First-principles data

formula  space group  case  theory  remark  highest phonon wavenumber at q = 0 (without LO–TO splitting) [1/cm]  lab value
PbMgSSe  R3m, no. 160  -  DFT-PBEsol  without LO-TO splitting  231  -
BaAgGe3  I4mm, no. 107  -  DFT-PBEsol  without LO-TO splitting  202  -
La2Pd2GeAs  P-6m2, no. 187  pressurized to 2 GPa  PET-OMAD-S (machine-learned potential)  without LO-TO splitting  211  -
B4AsSb3  R3m  -  MACE-MPA-0 (machine-learned potential)  without LO-TO splitting  482  -
Ti2Si3C5  I-4m2, no. 119  -  MACE-MPA-0 (machine-learned potential)  without LO-TO splitting  698  -
MoAuZn  P4mm, no. 99  -  PET-OMAD-S (machine-learned potential)  without LO-TO splitting  225  -
In2Al2P3Sb  R3m, no. 160  -  PET-MAD-S 1.6 (machine-learned potential)  without LO-TO splitting  436  -
scheelite-type LuVO4  I41/a  +1% biaxial strain in the (110) plane  DFT-r2SCAN  without LO-TO splitting  842  unstrained LuVO4 (I41/a): highest zone-centre phonon = 830 cm⁻¹ (Raman)
Zn3SeTe2  I-4m2, no. 119  -  DFT-PBEsol  without LO-TO splitting  207  -
ScAgSSe  Cm  -1% biaxial strain in the (010) plane  MACE-MPA-0 (machine-learned potential)  without LO-TO splitting  273  -
cubic NO2  Im-3  -  HSE06+D3(BJ)  without LO-TO splitting  1867  highest zone-centre phonon = 1724 cm⁻¹ (Raman)
ScCo2Sn  Fm-3m  -  DFT-PBEsol  without LO-TO splitting  265  -
SnGeSSe3  P3m1, no. 156  -  r²SCAN+D3(BJ)  without LO-TO splitting  338  -
Mg2Cd2HgSeTe4  Cm  -  PET-MAD-S 1.6+D3(BJ) (machine-learned potential)  without LO-TO splitting  287  -
CsRbCd2As2  P-3m1  -  PET-OMat-S+D3(BJ) (machine-learned potential)  without LO-TO splitting  187  -
Ta2NbRu  P4/mmm, no. 123  -0.75% isotropic strain within the (100) plane  DFT-PBEsol  without LO-TO splitting  259  -